* monoclinic Bi2Te2O7 in C2/m, #12: PBEsol calculated min. direct gap 2.919 eV
* cubic ordered BaS0.75Se0.25 in Pm-3m, #221, in the Sr4S3Se lattice: PBEsol calculated min. direct gap 1.442 eV
* tetragonal BeAuVO4 in I-4, #82, in the BeAgVO4 lattice: HISS+SOC calculated min. direct gap 2.682 eV
* rhombohedral ordered GeS0.75Te0.25 in R3m, #160: vdW-DF3-opt1 (remark: doubtful: the gap is so narrow that the bands may be crossed or inverted) calculated min. direct gap 0.980 eV
* rhombohedral Li2LuO6I in R-3, #148, pressurized to 8 GPa: HSE06 calculated min. direct gap 5.473 eV
* rhombohedral ordered In0.5Ga0.5S in R3m, #160, +0.5% uniaxial deformation along [0001]: HSE12 calculated min. direct gap 2.351 eV
* hexagonal SrHOBr in P6_3mc, #186, in the SrHOCl lattice: SCAN+rVV10 calculated min. direct gap 5.464 eV
* triclinic CdInAlSe3Te in P1, #1, +2.4% uniaxial deformation along [100]: HISS calculated min. direct gap 2.472 eV
* rhombohedral Cd6MgTe7 in R3m, #160: HSE06 calculated min. direct gap 1.679 eV
* gamma-GeSe in P6_3mc, #186: HSE06 calculated min. direct gap 0.416 eV [experiment: GeSe (Pnma): smallest direct gap 1.15 eV (single crystal, room-temperature absorption)]
* Ge in P43212, -1.5% biaxial strain in the (001) plane: HSE06 calculated min. direct gap 1.047 eV, E_strained − E_unstrained 5.264 meV per atom, mean in-plane stress σ_∥ (positive = tensile) -2.775 GPa
* K2LiAlH6 in Fm-3m, +1.6% biaxial strain in the (001) plane: HSEsol calculated min. direct gap 3.743 eV
* orpiment (As2S3): HISS calculated min. direct gap 3.335 eV [experiment: As2S3 (phase not stated): smallest direct gap 2.8 eV (single crystal, absorption)]
* h-BN in P6_3/mmc, #194: HSE06 calculated min. direct gap 5.966 eV [experiment: BN (hexagonal layered, P63/mmc): smallest direct gap 6.36 eV (film, 300 K, photocurrent excitation spectroscopy)]
* tetragonal NaScGeO4 in I-4, #82: evGW0@PBEsol calculated min. direct gap 6.691 eV
* monoclinic ZnTeO4 in P2/c, #13, pressurized to 4 GPa: LMBJ calculated min. direct gap 3.237 eV
* hexagonal RbAlSi in P-6m2, #187: TASK calculated min. direct gap 1.192 eV
* rhombohedral CdAlSbTe in R3m, #160, in the CdAlBiTe lattice: LDA calculated min. direct gap 0.754 eV
* Ag2CdSiSSe3 in Cm: HSE06 calculated min. direct gap 1.620 eV
* ScGaAlN3 in P3m1, +1.5% biaxial strain in the (0001) plane: DSH calculated min. direct gap 3.751 eV
* orthorhombic Li2HgSiSe2Te2 in Fmm2, #42, +1.2% shear, axes [010] and [100]: r2SCAN calculated min. direct gap 0.867 eV
* orthorhombic PbSi3CGe3 in Pmm2, #25: HSE06 (remark: doubtful) calculated min. direct gap 0.630 eV
* L21 TaFe2Al, ε_biax = +2.4% in the (110) plane, all other strains zero: PBEsol+SOC (remark: doubtful: the gap is so narrow that the bands may be crossed or inverted) calculated min. direct gap 0.108 eV
* Mg4SSe3 in Pm-3m, at 12 GPa: PBEsol calculated min. direct gap 2.111 eV